Computed values

cubic Mn₃Co₄Ge in Im3̄m, No. 229 | DFT-r2SCAN | volume 11.5 Å³ per atom
tetragonal MgGaCrO₄ in P4₁22, No. 91 | r2SCAN+U | volume 10.1 Å³ per atom
orthorhombic SiAs₂ | r2SCAN+rVV10 | volume 23.3 Å³ per atom; vs lab value: SiAs2 (Pa-3): volume 18.21 Å³/atom (diffraction)
rhombohedral Sr₃Nb₂O₈ in R3̄m, No. 166 | r2SCAN+rVV10 | volume 15.4 Å³ per atom
tetragonal TaAu₄ in I4/mmm, No. 139 | DFT-r2SCAN | volume 17.5 Å³ per atom
rhombohedral Ba₃Ru₂O₉ in R3̄c, No. 167 | DFT-r2SCAN | volume 14.4 Å³ per atom
Sr2P6O17 in P21 | DFT-r2SCAN | volume 13.3 Å³ per atom; vs lab value: volume 12.90 Å³/atom (diffraction)
Ca2AlCrO5 in Ima2 | r2SCAN+U | volume 11.8 Å³ per atom